DFT results

r²SCAN predicts that Li4NiGa2 in R-3m has a B0 of 47 GPa.
r2SCAN+U gives BaCo2(AsO4)2 (BCAO) in R-3, no. 148 (remark: the magnetic order is undecided) a maximum local moment m_max of 2.62 Bohr magnetons, a saturation magnetization of 0.41 T and an energy gain of the FM state over the most stable alternative spin configuration of 0.0 meV per magnetic atom. When it is measured, the ordered moment is 2.5 μB (single crystal, for Co, 1.8 K, VSM).
r2SCAN+U predicts that Cs3MnO4 in I-42m, no. 121 has a mass per unit volume of 4.50 g/cm3.
r2SCAN+rVV10 gives CsPbAs in P63mc, no. 186 a net magnetic moment μ of 0.00 μB per atom.
r2SCAN, for the best-conducting or the mean polarisation predicts that LiMg6Ga3 in P63mc, no. 186 has an energy of the lowest-lying plasmon mode for the most conducting or the mean polarization of 12.27 eV.
phonons at Γ and the response to a field (r2SCAN) gives Cu2BeSiSe4 in I-42m, no. 121 a static permittivity entered in the AMSET transport calculation of 9.8 and a polar phonon effective energy ħω_eff of 48 meV.
HSE06 predicts that Ag2BeSiSe4 in Pmn21, no. 31 has a calculated direct band gap of 1.85 eV.
HSE06 gives Bi2Te3 (bismuth telluride) in R-3m, no. 166 a smallest HSE06 direct gap between the first and second conduction bands near the band edge (up to 5 eV) of 0.47 eV.
GGA-PBEsol gives Ba12Hf6Zr5TiO36 in Pmmm, no. 47 a modulus of elasticity in shear of 103 GPa and a Young's modulus E of 256 GPa.
r2SCAN+DMFT at 600 K with a fixed double counting, paramagnetic, with an assumed rate for phonons gives VO2 (vanadium dioxide) in P21/c, no. 14 (double counting: fixed, bands: r2scan, kelvin: 600) a DMFT-calculated dc resistivity in the PM phase at 600 K of 315 μΩ-cm.
r²SCAN gives ZnCo2O4 in P4122 a net magnetic moment μ of 0.00 μB per atom.
r²SCAN gives the (001) surface of CdZnSb3As in P41 a surface energy γ of 0.31 J/m2.